Simulation summary

At the SCAN level, intermetallic SrCu<sub>2</sub>Cd [R-3m] shows a cell volume per atom of 22 Å³/atom. At the DFT (PBEsol) level, Ga4B3P7 [R3m] shows a heat of formation of -0.2 eV atom⁻¹. According to PET-OMAD-S (machine-learned potential), magnesium zirconium antimonide (MgZrSb) [P4/nmm] has a cell volume per atom of 23 Å³/atom. At the optB88-vdW level, intermetallic Mg<sub>2</sub>Pd<sub>2</sub>Sn [Immm] (remark: doubtful: it includes the strain energy of another functional's geometry) shows a heat of formation of -0.5 eV atom⁻¹. At the G0W0+BSE level, fluorite cadmium fluoride [Fm-3m] (-0.75% uniaxial strain along [111]) shows a binding energy E<sub>b</sub> of the lowest-energy direct exciton of 0.702 eV and a BSE refractive index at 589 nm of 1.628. Experiment gives unstrained CdF2 (C1 (fluorite), Fm-3m) a refractive index of 1.56 (at 589 nm). At the r2SCAN meta-GGA level, calcium niobium nitride (Ca<sub>3</sub>NbN<sub>3</sub>) [Cmcm] shows a computed electronic band gap of 0.9 eV. According to DFT (PBEsol), intermetallic W<sub>2</sub>IrPt [I4/mmm] has a cell volume per atom of 15 Å³/atom. According to DFT-LDA, MgGa [Cmmm] has a computed electronic band gap of 0.0 eV. According to PBEsol+SOC, sodium aluminum vanadium oxide (NaAlVO<sub>4</sub>) [I-4] has a net spin moment of 0.1 μ_B/atom. According to AM05, mercury selenide [P4<sub>2</sub>/mnm] has a cell volume per atom of 31 Å³/atom. Measurements on HgSe (F-43m) find a volume of 28.07 Å³/atom (diffraction). At the r2SCAN meta-GGA level, TlSe-type InGaTe2 [I4/mcm] (at 1 GPa) shows a cell volume per atom of 30 Å³/atom. At the PBEsol+DMFT level, RhAsS [P2<sub>1</sub>3] shows a maximum PM-phase persistent d-shell moment of 0.034 Bohr magnetons and a largest equal-time local magnetic moment of any d shell of 1.180 Bohr magnetons. At the vdW-DF2 level, SrLaPSe [R3m] shows a harmonic mean of the directional hole effective masses of 0.712 m0. According to HSE06 hybrid DFT, intermetallic AgZn<sub>3</sub> [I4/mmm] has an electronic density of states near the Fermi level (within about 0.2 eV) of 0.264 states/eV per atom. According to HSE06 hybrid DFT, LiSrN [P42/mmc] has a computed E<sub>g</sub> (direct) of 1.761 eV. At the HSE06 hybrid DFT level, intermetallic Ti<sub>10</sub>CdIn [C2/m] shows a wavenumber of the lowest-lying optical phonon at the Brillouin zone centre (negative if imaginary) of 26.44 cm-1. According to DFT-LDA, β-tellurium trioxide has a computed electronic band gap of 1.5 eV. As measured, it has a band gap of 3.25 eV (VF3-type rhombohedral (phase I, beta-TeO3), powder). According to HSE06 hybrid DFT, intermetallic TiPt<sub>2</sub> [Cmcm] has an electronic density of states near the Fermi level (within about 0.2 eV) of 0.583 states/eV per atom. At the r2SCAN meta-GGA level, intermetallic Sc<sub>2</sub>PdAu [P4/mmm] shows a heat of formation of -0.9 eV atom⁻¹. According to DFT (PBEsol), barium yttrium lutetium oxide (Ba<sub>4</sub>Y<sub>3</sub>LuO<sub>10</sub>) [Cm] (-3% biaxial strain in the (010) plane) has a cell volume per atom of 17 Å³/atom. At the r2SCAN meta-GGA level, ordered Cd<sub>0.5</sub>Zn<sub>0.5</sub>S [R3m] shows an a-axis length of 3.965 Å, a c of 39.44 Å, a mass density of 4.490 g/cc and a mean distance to the closest neighbouring atom of 2.402 Å. According to DFT (PBEsol), lithium lead selenide (Li<sub>2</sub>Pb<sub>2</sub>Se<sub>3</sub>) [C2/m] (remark: doubtful) has an average high-frequency dielectric constant of 10.53 and an orientationally averaged refractive index in the long-wavelength limit of 3.245. At the PET-OMAD-S (machine-learned potential) level, intermetallic NbPtAl<sub>2</sub> [P4/mmm] shows a heat of formation of -0.6 eV atom⁻¹. According to N12, Na2BaSrAs2 [P-4m2] has a cell volume per atom of 32 Å³/atom. At the r²SCAN+rVV10 level, nickel niobium telluride (NiNbTe) [P3m1] shows a bulk modulus K of 117 GPa. At the DD-r²SCANH level, cesium lithium indium chloride (Cs<sub>2</sub>LiInCl<sub>6</sub>) [Fm-3m] shows a computed E<sub>g</sub> (direct) of 6.007 eV. According to rVV10, ordered Ti<sub>0.5</sub>Hf<sub>0.5</sub>S<sub>0.5</sub>Se<sub>1.5</sub> [P3m1] (at 0.5 GPa) has a wavenumber of the lowest-lying optical phonon at the Brillouin zone centre (negative if imaginary) of 27.07 cm-1. According to TPSS, Hf<sub>3</sub>NbCN<sub>3</sub> [P3m1] has a computed electronic band gap of 0.0 eV. At the r2SCAN meta-GGA level, TaVAl2 [P4/mmm] shows a cell volume per atom of 15 Å³/atom. According to DFT (PBEsol), indium gallium aluminum arsenide (In<sub>2</sub>GaAl<sub>3</sub>As<sub>6</sub>) [C222] has a heat of formation of -0.3 eV atom⁻¹. At the r2SCAN meta-GGA level, tetragonal tungsten trioxide [P4/ncc] (-1% biaxial strain in the (001) plane) shows a frequency of the highest optical mode at Γ in the computed cell of 1080 cm-1, a strain energy E<sub>s</sub> of 1.601 meV per atom and a mean biaxial stress (tension positive) of -1.971 GPa. According to r2SCAN meta-GGA, intermetallic Ir<sub>2</sub>Ni [P-3m1] (+2% uniaxial strain along [11-20]) has an a-axis length of 2.681 Å, a c of 6.329 Å, a mass density of 18.44 g/cc, a mean distance to the closest neighbouring atom of 2.575 Å, a shortest Ni–neighbor distance in the first coordination shell of 2.575 Å and a maximum first-shell bond length around nickel of 2.733 Å.